Simulation summary

When Sn (Fd-3m) is measured, the volume is 34.19 Å³/atom (diffraction). Within r2SCAN, alpha-elemental tin is found to have a volume per atom of 35.4 Å^3/atom.
Within HSE12s, La3O2S in No. 164 (lattice parameters set to La3N2S values) is found to have a computed energy band gap of 0.00 eV.
Within MACE-MPA-0+D3(BJ) (machine-learned potential), Ta2NaKO6 in No. 225 is found to have a polycrystalline P-wave velocity of 7.005 km s⁻¹, a polycrystalline shear wave velocity of 4.030 km s⁻¹ and an elastic-constant Debye temperature TD of 571.5 K.
Within r2SCAN, In2Na2S3Te in No. 5 is found to have a lowest zone-centre optic mode frequency (negative when imaginary) of 58.43 cm⁻¹, a mean clamped-ion dielectric constant of 4.652 and a static refractive index n(0) averaged over directions of 2.157.
BaMg2As2O8 in R-3 (at 6 GPa) was studied in SevenNet-l3i5 (machine-learned potential), where its volume per atom equals 12.4 Å^3/atom.
Within LDA, AlIn2PSb2 in No. 119 is found to have a computed energy band gap of 0.28 eV.
Ga2ZnSrO5 in No. 5 was studied in r2SCAN+D4, where its ΔHf equals -2.14 eV atom⁻¹.
Within PBEsol, BaC2N2Se2 in No. 15 (remark: doubtful) is found to have an electron effective mass m* of 1.66 m_0.
Within r2SCAN, Al3Ga3P4As2 in No. 25 (remark: without LO-TO splitting) is found to have a highest Γ-point phonon frequency of 451 cm⁻¹.
Within PBEsol+DMFT, GaMn2C in No. 194 (lattice parameters set to Mo2GaC values) is found to have a largest paramagnetic-state d-shell local moment at long times of 2.319 Bohr magnetons and a largest equal-time local magnetic moment of any d shell of 2.862 Bohr magnetons.
Within optB88-vdW, Cu2LaMg in No. 225 ((111) biaxial strain, ε = +2.4%) is found to have an electronic DOS in a window of about ±0.2 eV centered on the Fermi energy of 0.737 states/eV per atom, a Fermi velocity averaged over the Fermi surface of 4.112 10⁵ m/s and an average in-plane stress (tensile positive) of 1.723 GPa.
Within PBEsol, LuZn2SbSO5 in P1 is found to have a hole eff. mass (directional harmonic avg.) of 0.981 m_0, a G_VRH of 57.10 GPa, a Hill-averaged Young's modulus of 151.1 GPa, a Poisson's ratio (Voigt–Reuss–Hill average) of 0.324 and a polycrystalline P-wave velocity of 5.625 km s⁻¹.